Simulation summary

Calculations on HgPb2SnS4 [No. 12] with TM (remark: doubtful: it includes the strain energy of another functional's geometry) yield a heat of formation of -0.43 eV atom⁻¹.

As measured, unstrained CdSiP2 (I-42d) has a band gap of 2.2 eV. With DFT (LDA), we obtain for cadmium silicon phosphide chalcopyrite (-1.5% (001) biaxial strain) a calculated E_g of 1.39 eV.

Calculations on WNb6 [C2/m] with DFT (r2SCAN) yield a cell volume per atom of 17.6 A^3/atom.

Calculations on MnGe2 [No. 123] (collinear AFM, moments changing sign from one (100) plane to the next) with TM yield a density of states within about 0.4 eV of the Fermi energy of 0.598 states/eV per atom and a maximum atom-resolved spin moment of 0.836 μ_B.

Calculations on Rb2PdH6 [No. 225] ((001)-plane biaxial strain: +1%, cell clamped out of plane) with DFT (r2SCAN) (remark: doubtful) yield an orientationally averaged effective hole mass (harmonic average) of 4.080 m0.

Calculations on MnFe3CoNi3 [Imm2] with MACE-MPA-0 (machine-learned potential) yield a heat of formation of -0.02 eV atom⁻¹.

Calculations on Li2GeSe3 [No. 9] with DFT (r2SCAN) yield an average nearest-neighbor distance at the 4-coordinate Li site of 2.561 angstrom.

With hybrid DFT (HSE06), we obtain for Pd5SnAs2 [Immm] a heat of formation of -0.54 eV atom⁻¹.

Calculations on a free-standing 2D crystal of In2Si2P3Br3 with DFT (PBEsol) yield an average in-plane Young's modulus Y_2D of 47.31 N/m.

Calculations on scheelite LuNbO4 [I41/a] (+2.4% biaxial strain in the (001) plane) with DFT (PBEsol) yield an electron effective mass of 2.04 m0.

With HSE12s, we obtain for carbon disulfide [No. 64] a calculated lowest direct bandgap of 4.218 eV.

With DFT (PBEsol), we obtain for Ag2Se3 [Immm] a density of states within about 0.2 eV of the Fermi energy of 0.364 states/eV per atom.